Simulation summary

GeSb2Se2Te2, nanosheet by DFT (LDA) (remark: doubtful) → ionization potential 5.85 eV
AlN, (110)-oriented film, ~9 Å thick by DFT-PBEsol → ionization potential 4.58 eV
ordered Sn0.5Ge0.5O2(100) surface in Cmmm, 16.3 Å thick by RPBE → ionization potential 7.71 eV
K2ClI in R-3m, (11-20) surface, 4.5 Å film by HSE06@PBE → ionization potential 6.28 eV
Li2GaAlO4 in C2/m, (010) surface, 7.2 Å film by DFT (LDA) → ionization potential 6.14 eV
Ga2AlAsSb2(11-20) surface in P3m1, 4.2 Å thick by SCAN → ionization potential 5.24 eV
W2MoS6 in Cm, nanosheet, 1L by DFT-PBE → ionization potential 5.77 eV
HfZrO4 in I41/a, (110) surface, 3.6 Å film by vdW-DF-C09 → ionization potential 6.14 eV
As2Se3 in C2/m, sheet, 2 layers by revTPSS → ionization potential 5.13 eV
ordered Cd0.2Hg0.8Te(11-20) surface in R3m, 4.6 Å thick by DFT-PBEsol → ionization potential 5.07 eV
ordered PtS0.25Se1.75, antimony-for-platinum substitution (site 1 of 3) in a sheet, sublattice concentration 1/8 by DFT-HSE06 (remark: doubtful) → ionization potential 5.00 eV
alpha-SnO, nanosheet, 1L by optB88-vdW → ionization potential 5.25 eV; vs lab value: SnO (P4/nmm): ionisation energy = 4.65 eV (film, p-type, measured in air, photoelectron spectroscopy in air)
ordered Sn0.5Ge0.5Se0.5Te0.5(11-20) surface in R3m, 8.4 Å thick by DFT-PBE → ionization potential 4.60 eV
RbAuBr3(010) surface in C2/m, 7.5 Å thick by HSE06@PBE → ionization potential 7.32 eV
ordered Ga0.5Al0.5Sb(11-20) surface in R3m, 4.4 Å thick by DFT-PBE → ionization potential 4.97 eV
cubic SrF2(111) surface in Fm-3m, 10.0 Å thick by DFT-PBEsol → ionization potential 7.74 eV; vs lab value: SrF2 (Fm-3m): ionisation energy = 10.96 eV (printed as work function, Fermi energy plus half the gap)
ZrO2, (001) film, about 8 Å thick by DFT (LDA) → ionization potential 5.49 eV
ordered SnS0.5Te0.5(11-20) surface in R-3m, 4.3 Å thick by DFT-PBEsol → ionization potential 4.79 eV
monoclinic HfO2(001) surface in P2_1/c, 5.3 Å thick by DFT-PBE (remark: doubtful: a label or description may not fit the structure that was computed) → ionization potential 7.08 eV
MgTiO3, nanosheet by DFT-PBEsol → ionization potential 5.20 eV
orthorhombic GeS in Pnma, sheet, 3 layers by DFT-r2SCAN → ionization potential 5.11 eV; vs lab value: GeS (orthorhombic (GeS-type, Pnma)): ionisation energy = 5.7 eV (photoemission)
ordered Sn0.25Ge0.75S0.375Se0.625 in Pm, nanosheet, 2-layer-thick film by rev-vdW-DF2 (remark: doubtful: the reference from which the result counts may be unsound) → ionization potential 4.87 eV
Te2GeO6(010) surface in P2_1/c, 10.3 Å thick by DFT-PBEsol → ionization potential 6.86 eV
CaF2 in Pmc21, (010) surface, 12.5 Å film by HSE06@PBE → ionization potential 9.69 eV; vs lab value: CaF2 (Fm-3m): ionisation energy = 11.96 eV (printed as work function, counted from valence band top)
AgInTe2(11-20) surface in R3m, 8.8 Å thick by revPBE → ionization potential 4.34 eV
Li3AuH4O4 in Cm, nanosheet, 1L by PBE0@PBE (remark: doubtful) → ionization potential 4.73 eV
Mg2SnZn3S3Se3 in P31m, (10-10) surface, 18.1 Å film by DFT-r2SCAN → ionization potential 4.98 eV
ordered In0.5Ga0.5Se, nanosheet by DFT-r2SCAN → ionization potential 5.60 eV
TiSiO4(001) surface in P2/c, 4.5 Å thick by DFT-PBEsol → ionization potential 5.90 eV
ordered ZnSe0.5S0.5(11-20) surface in P3m1, 5.8 Å thick by DFT-PBE → ionization potential 5.93 eV
LiSbSe2, nanosheet, biaxial strain ε_∥ = +1% by DFT-PBEsol → ionization potential 4.77 eV
wurtzite GaAs(10-10) surface, 6.9 Å thick by DFT-PBE → ionization potential 4.93 eV; vs lab value: GaAs (F-43m): ionisation energy = 5.4 eV (clean surface prepared in UHV, approximate)